Computed values

1. CdI2-type ferrous bromide, spins up-up-down: HSE06 (remark: doubtful: the run may have ended in a false, metastable or unconverged electronic or spin state) density of states within about 0.4 eV of the Fermi energy 0.709 states/eV per atom, spin polarisation in the vicinity of the Fermi level -14.75 %, ΔE vs. the FM-start solution 103.3 meV per Fe atom
2. rhombohedral Al4Pt2Mo (space group #166), on the lattice of CrPt2Al4: r²SCAN density of states within about 0.4 eV of the Fermi energy 0.608 states/eV per atom, Voigt–Reuss–Hill shear modulus 78.49 GPa, aggregate Young's modulus Y (VRH) 206.2 GPa, c11 295.3 GPa, c12 131.9 GPa, c13 128.0 GPa
3. trigonal WTa3Si2C6 (space group #156): LDA density of states within about 0.4 eV of the Fermi energy 0.397 states/eV per atom
4. trigonal Ti3NbSe6Te2 (space group #156): rev-vdW-DF2 density of states within about 0.4 eV of the Fermi energy 0.695 states/eV per atom
5. tetragonal GaAlIr12Ta2 (space group #139), on the lattice of Ta2Co12AlGa: GGA-PBEsol density of states within about 0.4 eV of the Fermi energy 0.496 states/eV per atom
6. cubic ZnCuScMg (space group #216): HSE06 density of states within about 0.4 eV of the Fermi energy 0.399 states/eV per atom
7. tetragonal Fe2RuCa3O9 (space group #123): vdW-DF-cx density of states within about 0.4 eV of the Fermi energy 0.402 states/eV per atom, spin polarisation in the vicinity of the Fermi level -18.14 %, largest single-site spin moment (m_max) 2.728 Bohr magnetons
8. orthorhombic W2TaSiGe (space group #26): BEEF-vdW density of states within about 0.4 eV of the Fermi energy 0.604 states/eV per atom
9. tetragonal Co4Mg4CaSr2BaGe8 (space group #139): HSE06 density of states within about 0.4 eV of the Fermi energy 0.396 states/eV per atom
10. monoclinic Al6CuRu2 (space group #12), C2/m order: optB88-vdW density of states within about 0.4 eV of the Fermi energy 0.463 states/eV per atom
11. Mn7In2O6 (space group C2/m): GGA-PBEsol density of states within about 0.4 eV of the Fermi energy 0.522 states/eV per atom, spin polarisation in the vicinity of the Fermi level -19.63 %, largest single-site spin moment (m_max) 3.394 Bohr magnetons
12. Ta2RhAuCo2Cd2 (space group P-4m2), +3% biaxial strain in the (110) plane: r²SCAN density of states within about 0.4 eV of the Fermi energy 0.537 states/eV per atom, spin polarisation in the vicinity of the Fermi level 4.10 %, largest single-site spin moment (m_max) 1.624 Bohr magnetons
13. cubic InCu4Mn (space group #216), spins up-up-down-down: r²SCAN density of states within about 0.4 eV of the Fermi energy 0.399 states/eV per atom, largest single-site spin moment (m_max) 4.024 Bohr magnetons; vs expt.: InCu4Mn (P63mc): ordered moment 4.5 μB (for Mn, at 22 K, by neutron diffraction)
14. Sc2Ni2Ge3 (space group Cmcm), -0.5% biaxial strain in the (001) plane: HSE06 density of states within about 0.4 eV of the Fermi energy 0.333 states/eV per atom
15. orthorhombic PbIr (space group #63): WC density of states within about 0.4 eV of the Fermi energy 0.604 states/eV per atom
16. layered LiTiS2 (space group P-3m1): LAK density of states within about 0.4 eV of the Fermi energy 0.462 states/eV per atom